1. Pb₂SeTe, free-standing 2D crystal: MS2 hole conductivity effective mass (directional harmonic mean) 0.132 m0
2. ScInAl2N4 (P2/m): revPBE (remark: doubtful) hole conductivity effective mass (directional harmonic mean) 0.558 m0
3. WMoS₂Se₂ (P6̄m2): rev-vdW-DF2 (remark: doubtful) hole conductivity effective mass (directional harmonic mean) 0.660 m0
4. AlB₃N₄ (Pmm2), at 6 GPa: rev-vdW-DF2 (remark: doubtful) hole conductivity effective mass (directional harmonic mean) 1.121 m0
5. delafossite AgTaN2 (R-3m), +1% biaxial strain in the (0001) plane: DFT-r2SCAN hole conductivity effective mass (directional harmonic mean) 0.344 m0, ΔE vs. the undeformed cell 3.232 meV atom⁻¹, mean in-plane stress (negative in compression) 4.043 GPa
6. Ga6P5As (P3m1): DFT-PBEsol hole conductivity effective mass (directional harmonic mean) 0.211 m0
7. α-tin monosulfide (Pnma), +0.5% uniaxial strain along [001]: rev-vdW-DF2 hole conductivity effective mass (directional harmonic mean) 0.302 m0, ΔE vs. the undeformed cell 0.031 meV atom⁻¹, uniaxial stress σ (positive in tension) 0.117 GPa [experiment: unstrained SnS (orthorhombic, Pnma): hole mass 0.95 m_e (density-of-states)]
8. 2H-WS2 (P63/mmc), -2.25% uniaxial strain along [11-20]: GFN1-xTB (tight binding) (remark: doubtful: it relaxed to a cell whose proportions differ from the given one's by over 8%) hole conductivity effective mass (directional harmonic mean) 0.677 m0, ΔE vs. the undeformed cell 5.680 meV atom⁻¹, uniaxial stress σ (positive in tension) -4.875 GPa [experiment: WS2 (single layer, P63/mmc): hole mass 0.39 m_e (monolayer, film, 300 K, parabolic fit of ARPES bands)]